Formula  Symmetry  Theory  Remark  Result  experiment
Bi1 F2 O1 Tl1  P4/nmm, #129  DFT-HSE06  -  calculated lowest direct bandgap 4.35 eV  -
As4 Cl1 K1 O6  P6/mmm, #191  HSE06+D3  -  calculated lowest direct bandgap 4.85 eV; density 3.79 g/cm^3; energy relative to competing phases -10 meV atom⁻¹  -
Ca4 Fe3 H22 Mg4  P-43m, #215  DFT-HSE06  -  calculated lowest direct bandgap 3.82 eV  -
Se4 Si1 Sr2  Pnma, #62  DFT-HSE06  -  calculated lowest direct bandgap 3.44 eV  -
I2 Sc2 Si1  R-3m, #166  DFT-HSE06  -  calculated lowest direct bandgap 1.04 eV  -
WSeBr  F-43m  DFT-r2SCAN  -  calculated lowest direct bandgap 1.21 eV  -
C1 Ca1 F4 Sm2  R-3m, #166  DFT-r2SCAN  4f levels left out  calculated lowest direct bandgap 1.54 eV  -
thorium oxysulfide  P4/nmm, #129  DFT-HSE06  -  calculated lowest direct bandgap 2.00 eV; density 8.80 g/cm^3; energy relative to competing phases -99 meV atom⁻¹  optical gap = 2.22 eV (at an unstated temperature, by optical absorption, on a single crystal), density = 8.78 g/cm³ (PbFCl type, X-ray density)
Ga3 Li3 Mg2 O8  R-3m, #166  DFT-HSE06  -  calculated lowest direct bandgap 6.01 eV  -
Cd1 Na2 S2  P-3m1, #164  DFT-HSE06  -  calculated lowest direct bandgap 2.55 eV  -
rubidium calcium hydride  Pm-3m, #221  DFT-HSE06  -  calculated lowest direct bandgap 4.46 eV  -
Ba1 In1 Te4 Y1  Pnma, #62  DFT-HSE06  -  calculated lowest direct bandgap 1.20 eV  -
potassium lutetium sulfide  R-3m, #166  DFT-HSE06  -  calculated lowest direct bandgap 4.21 eV  -
niobium dioxide bromide  Pbcm, #57  DFT-HSE06  -  calculated lowest direct bandgap 2.70 eV  -
ordered CsI0.25Cl0.75  Im-3m, #229  r2SCAN+rVV10  -  calculated lowest direct bandgap 5.09 eV  -
O1 S1 Si1  P212121, #19  DFT-HSE06  -  calculated lowest direct bandgap 5.70 eV  -
In1 K5 O4  Pmmn, #59  DFT-r2SCAN  -  calculated lowest direct bandgap 2.35 eV  -
Dy2MoSiO8  I-4m2  DFT-HSE06  4f levels left out  calculated lowest direct bandgap 3.20 eV  -
K1 Li2 Sb1  P63/mmc, #194  DFT-HSE06  -  calculated lowest direct bandgap 1.10 eV  -
ordered LiBa0.5Ca0.5H3  P4/mmm, #123  DFT-HSE06  -  calculated lowest direct bandgap 2.72 eV  -
Tl2Cu2GeS4  Ccce  HSE06+D3  -  calculated lowest direct bandgap 1.77 eV; density 6.54 g/cm^3; energy relative to competing phases 9 meV atom⁻¹  -
Ba1 I2 O1 Sn1  C2/m, #12  DFT-HSE06  -  calculated lowest direct bandgap 2.93 eV  -
tin dioxide  P42/nmc, #137  HSE06+D3  -  calculated lowest direct bandgap 3.13 eV; density 7.54 g/cm^3; energy relative to competing phases 174 meV atom⁻¹  SnO2 (P42/mnm): band gap = 3.5 eV (n-type electrode); SnO2 (tetragonal, P42/mnm): density = 6.95 g/cm³ (293 K)
double perovskite Sr2YSbO6  -  DFT-HSE06  -  calculated lowest direct bandgap 5.85 eV  -